First-principles data

compound & symmetry & case & theory & result & observed \\
\hline
Zr3TiO8 & P-1 & - & HSE06 & theoretical band gap E$_{g}$ 4.8 eV & - \\
CaZrTi$_{2}$O$_{7}$ & P$\bar{1}$ & - & r²SCAN & density 4.44 g/cm³; energy above the lowest-energy combination of other phases -6 meV per atom; cohesive energy E$_{c}$ 6.87 eV/atom & - \\
τ-Nb$_{2}$Co$_{21}$B$_{6}$ & - & - & r²SCAN & elongation of the equilibrium morphology 1; flatness of the equilibrium crystal shape 1; Wulff-averaged surface energy 2.84 J/m²; energy of formation of a 5 nm nanocrystal 0.023 eV/atom; sphericity of the Wulff shape 0.99; contribution of {100} to the surface area of the equilibrium crystal shape (ECS) 6 % & - \\
Hf$_{3}$N & R$\bar{3}$c & (11$\bar{2}$3) surface plane & RPBE & H adsorption energy (RPBE) -1.189 eV & - \\
CaRuSn$_{2}$ & Cmcm & (0 1 0) surface plane & the study of adsorption in HSE06+D4 (starting from r2SCAN's structures) & ΔE$_{ads}$ of H (HSE06-D4) -0.41 eV; ΔE$_{ads}$ of N (HSE06-D4) 0.38 eV; hydrogen adsorption energy minus nitrogen adsorption energy using HSE06 with the D4 dispersion correction -0.79 eV & - \\
CaWO$_{4}$ & P2/c & - & r²SCAN & mean atomic volume 13 A^3/atom & CaWO4 (I41/a): volume 13.02 Å³/atom (298 K, diffraction) \\
Ba$_{3}$Ag$_{4}$Bi$_{4}$ & Immm & - & r2SCAN+rVV10 & ΔH$_{f}$ -0.6 eV/atom & - \\
GeNdPd2 & Pnma & - & r²SCAN & density 9.30 g/cm³; energy above the lowest-energy combination of other phases -2 meV per atom; electronic density of states at the Fermi level N(E$_{F}$) 0.40 per eV per atom & - \\
Rb$_{2}$LiPO$_{4}$ & Cmc2$_{1}$ & (0 1 0) surface plane & r²SCAN & surface energy 0.2 J/m² & - \\
Hg$_{2}$SnSiAs$_{4}$ & I$\bar{4}$ & - & HSE06 & theoretical band gap E$_{g}$ 0.0 eV & - \\
BaPbTi2O6 & I4mm & - & r²SCAN & ΔH$_{f}$ -3.0 eV/atom & - \\
2H-SiC & - & - & G₀W₀@r2SCAN & offset of the lowest direct bandgap above the fundamental bandgap in one-shot GW before excitonic corrections 1.89 eV & - \\
CaNiSi & Pnma & - & r²SCAN & B$_{0}$ 87 GPa & - \\
WNiP & P$\bar{6}$2m & (11$\bar{2}$1) surface plane & the study of adsorption in HSE06+D4 (starting from r2SCAN's structures) & ΔE$_{ads}$ of O (HSE06-D4) -1.43 eV & - \\
alpha-quartz-type FePO$_{4}$ & - & - & r2SCAN+U & mean atomic volume 14 A^3/atom & volume 13.66 Å³/atom (293 K, diffraction) \\
BaZnO$_{2}$ & Cmcm & - & r2SCAN+rVV10 & ΔH$_{f}$ -2.3 eV/atom & - \\
Cr5SiB2 & I4/mcm & - & r²SCAN & density 6.15 g/cm³; energy above the lowest-energy combination of other phases 27 meV per atom; cohesive energy E$_{c}$ 4.58 eV/atom; electronic density of states at the Fermi level N(E$_{F}$) 0.34 per eV per atom & - \\
W$_{3}$NiB$_{3}$ & Cmcm & (1 3 0) surface plane & learned potential, on a structure that it relaxed and DFT didn't & machine-learning force field (MLFF) adsorption energy ΔE$_{ads}$ of O at a geometry relaxed only with the MLFF -1.738 eV & - \\
HfV2O6 & C2/m & (001) surface & r2SCAN+U & H$_{2}$O adsorption energy at a metal or metalloid cation site -0.70 eV; CO adsorption energy at a metal or metalloid cation site -0.56 eV; CO adsorption energy minus H$_{2}$O adsorption energy on a metal/metalloid cation 0.13 eV & - \\
La3Pd4Ga4 & Immm & - & r²SCAN & B$_{0}$ 88 GPa & - \\
CuGeAsSe & Pca2$_{1}$ & elements: metals & r²SCAN & E$_{form}$ of the lowest-energy stoichiometric antisite pair 0.94 eV & - \\
Li$_{2}$CuP & P6$_{3}$/mmc & (0001) surface plane & r²SCAN & workfunction 1.6 eV & - \\
rutile (TiO$_{2}$) & - & Co$_{i}$ & r²SCAN & lattice volume expansion due to a single cobalt interstitial 8.6 Å³; net cell magnetic moment change ΔM for one added Co atom 2.01 μ_B & - \\
Th2S3-type Ti$_{2}$O$_{3}$ & - & - & r²SCAN & ΔH$_{f}$ -3.2 eV/atom & Ti2O3 (R-3c): formation enthalpy -1521 kJ/mol (298 K, Kubaschewski thermochemical tables) \\